Simulation summary

Within GGA-PBE, the rhombohedral LaOF (11$\bar{2}$0) surface (6.0 Å film) is found to have an E$_{vac}$ − E$_{VBM}$ of 4.51 eV.
Within DFT-LDA, a neutral N-site vacancy in w-BN (P6$_3$mc) (48-atom cell) is found to have a net μ$_{spin}$ per cell of 1 μ_B and a largest on-site spin moment of 0.507 μ_B.
Within DFT-LDA, the Hg$_3$SeTe$_2$ (11$\bar{2}$0) surface (P3m1) (6.8 Å film) is found to have a calculated bandgap energy of 1.08 eV.
A 2D sheet of InS was studied in RPBE, where its E$_{vac}$ − E$_{VBM}$ equals 6.29 eV.
the TaWGe$_4$ (100) surface (Cmmm) (7.1 Å film) was studied in WC, where its vacuum work function equals 4.28 eV.
Nb$_3$B$_2$ (P4/mbm) was studied in GGA-PBE, where its density of states within about 0.4 eV of the Fermi energy equals 0.319 states/eV per atom.
In experiments on Mo (bcc, Im-3m), the mean surface energy is 2.2 J/m². the bcc Mo (001) surface (4.7 Å film) was studied in GGA-PBEsol, where its specific surface energy equals 3.79 J/m2.
the Ni$_2$Cu$_2$Al$_3$ (001) surface (C2/m) (11.7 Å film) was studied in GGA-PBE, where its mean nearest-neighbour distance equals 2.444 Å, its extent of the slab's atomic coordinates along the surface normal equals 10.26 Å and its closest atom–atom distance equals 2.323 Å.
In experiments on bulk RuAl (Pm-3m), the band gap is 0 eV (metallic, no gap). Within PBE+SOC, the (110) surface of B2 RuAl (Pm-3m) (4.2 Å film) is found to have a calculated bandgap energy of 0.00 eV.
the NiAs-type TiAs (11$\bar{2}$0) surface (7.2 Å film) was studied in GGA-PBE (remark: doubtful: it includes the strain energy of another functional's geometry), where its specific surface energy equals 1.30 J/m2.
The (110) surface of WMn2Sn (Fm-3m) (6.5 Å film) was studied in r²SCAN (remark: doubtful: it includes the strain energy of another functional's geometry), where its specific surface energy equals 2.35 J/m2.
Within GGA-PBE, the 1H-CaAlSi (11$\bar{2}$0) surface (6.3 Å film) is found to have a vacuum work function of 4.00 eV.
Within MACE-MPA-0 (machine-learned potential), a neutral O interstitial defect in TiIr$_2$Al (P4/mmm) (32-atom cell, from the pure elements) is found to have an energy of formation of -0.08 eV.
the pyrite CoS$_2$ (001) surface (8.1 Å film) was studied in r²SCAN (remark: doubtful), where its vacuum work function equals 4.54 eV.
Within SCAN, Sc incorporated on the Ti sublattice in SrTiO$_3$ (P4mm) (25% Sc) (remark: doubtful: the moment doesn't fit the electron count, so bands are partly filled on this k-mesh) is found to have a net μ$_{spin}$ per cell of 0.720 μ_B and a largest on-site spin moment of 0.066 μ_B.
MgZnO$_2$ (Cm) was studied in GGA-PBEsol, where its lattice parameter a equals 10.69 Å, its unit-cell edge length b equals 3.240 Å and its cell parameter along the c axis equals 9.073 Å.
Within GGA-PBE, the W$_3$GeSi$_5$ (010) surface (Imm2) (14.6 Å film) is found to have a mean nearest-neighbour distance of 2.592 Å, an extent of the slab's atomic coordinates along the surface normal of 13.09 Å and a closest atom–atom distance of 2.530 Å.
The (110) surface of Fe3Si (Fm-3m) (3.9 Å film) was studied in GGA-PBE, where its net magnetization equals 1.67 μB/atom.
A neutral Ga-site vacancy (site 1 of 2) in Ga$_2$AlAs$_3$ (P3m1) (24-atom cell) was studied in GGA-PBEsol, where its mean outward relaxation of the nearest neighbours around the defect equals -0.254 Å and its maximum atomic displacement in the host lattice equals 0.343 Å.
Within optB86b-vdW, the (100) surface of FeTeS (Pmn21) (9.0 Å film) (remark: doubtful) is found to have a vacuum work function of 5.01 eV.
Within DFT-LDA, AuCrV$_2$O$_7$ (C2) is found to have a largest on-site spin moment of 2.434 μ_B.
Pd$_5$Cu$_2$ (C2/m) was studied in MEAM (force field), where its minimum optical phonon frequency ω$_{min}$ at the Γ point (imaginary modes negative) equals 87.62 cm-1.
NaH$_3$SeO$_5$ (Cc) was studied in GGA-PBEsol (remark: doubtful: two programs disagree under PBEsol), where its hole effective mass (harmonic mean over directions) equals 7.870 m_0.
Within r²SCAN, a neutral Pb antisite on the Ti site in tetragonal perovskite PbTiO$_3$ (30-atom cell, from the pure elements) is found to have an energy of formation of 7.90 eV.
the Cd$_2$ZnTe$_3$ (11$\bar{2}$0) surface (P3m1) (6.9 Å film) was studied in DFT-LDA (remark: doubtful: it includes the strain energy of another functional's geometry), where its specific surface energy equals 0.43 J/m2.
BeCu$_3$O$_4$ (P3m1) was studied in PW91, where its density of states within about 0.4 eV of the Fermi energy equals 0.843 states/eV per atom and its largest on-site spin moment equals 0.042 μ_B.
Within r²SCAN, a sheet of 3R-WS2 (R3m) (1 layer) (remark: doubtful: it includes the strain energy of another functional's geometry) is found to have a formation energy from the elements of -0.89 eV/atom.
A (101) film of SrNi2As2 (about 8 Å thick (on the ordered crystal's own axes), with Sb for the outermost As) was studied in GGA-PBEsol, where its mean nearest-neighbour distance equals 2.472 Å, its thickness excluding van der Waals radii equals 7.287 Å and its minimum distance d$_{min}$ from a substitution site to any atom in the rest of the slab equals 2.427 Å.
Measurements on SrCl2 (Fm-3m) find a band gap of 7.5 eV. fluorite-type SrCl$_2$ was studied in HSE, where its calculated widest band gap in the vicinity of the Fermi level equals 6.770 eV and its calculated energy gap between occupied and unoccupied states equals 6.770 eV.
Within rev-vdW-DF2, a 2D sheet of GeBi$_2$Te$_4$ (R3m) (2 layers) (remark: doubtful) is found to have a vacuum work function of 4.46 eV.
The (010) surface of HfTiSi4 (Amm2) (7.2 Å film) was studied in GGA-PBE, where its vacuum work function equals 4.51 eV.
Within GGA-PBE, KPd$_2$O$_3$ (R$\bar{3}$m) is found to have a calculated widest band gap in the vicinity of the Fermi level of 0.273 eV and a calculated energy gap between occupied and unoccupied states of 0.273 eV.